DFT results

Q: What does PW91 give for Na3CuBr4 in P-43m?
A: The calculated band gap is 1.9 eV.

Q: What does GFN1-xTB (tight binding) give for SnGe in P-6m2 (+2% biaxial strain in the (11-20) plane)?
A: The energy relative to the unstrained cell is 7.594 meV/atom and the mean in-plane stress, positive in tension is 2.112 GPa.

Task: estimate the PBEsol result for LiAgCO3 in Cc.
Answer: volume 11 Å³ per atom

Task: estimate the r²SCAN+rVV10 result for Pb₃STe₂ in I4/mmm, no. 139 (I4mm order).
Answer: calculated band gap 0.4 eV

Task: estimate the PBE result for LaAlO3 in P3m1.
Answer: volume 14 Å³ per atom
In experiments on LaAlO3 (Pm-3m), the volume is 11.08 Å³/atom (diffraction).

Q: What does PET-MAD-S 1.6 (machine-learned potential) give for In₂GaAl₂Sb₅ in R3m, no. 160?
A: The volume is 32 Å³ per atom.

Q: What does PET-OMat-S (machine-learned potential) give for CdZnSSe in R3m, no. 160 (+0.5% biaxial strain in the (0001) plane) (remark: without LO-TO splitting)?
A: The top optical phonon is 259 cm⁻¹.

Task: estimate the PBEsol result for InBSb2 in R3m (at 3 GPa).
Answer: density of states within about 0.2 eV of the Fermi level 0.274 states/eV per atom and mean Fermi velocity 5.513 10⁵ m/s

Task: estimate the PBEsol result for Mg₃SeTe₂ in I-4m2, no. 119.
Answer: hole mass (harmonic mean over directions) 0.429 m_e, shear modulus (Hill average) 12.53 GPa, Young's modulus (Hill average) 34.01 GPa, elastic constant C11 61.30 GPa and elastic constant C12 24.90 GPa

Q: What does HSE06 give for WMoO₆ in P2₁/m, no. 11 (P21/m order with 33% unlike pairs) (remark: doubtful: it includes the strain energy of another functional's geometry)?
A: The energy relative to the P21/m order with 0% unlike pairs is -0.239 meV/atom.

Task: estimate the PET-OMat-S (machine-learned potential) result for MnFe₂ in Fmmm, no. 69 (+1.6% biaxial strain in the (010) plane).
Answer: volume 11 Å³ per atom

Q: What does PET-OMat-S (machine-learned potential) give for GeSi₃ in P3m1, no. 156 (-2.4% biaxial strain in the (0001) plane)?
A: The volume is 20 Å³ per atom.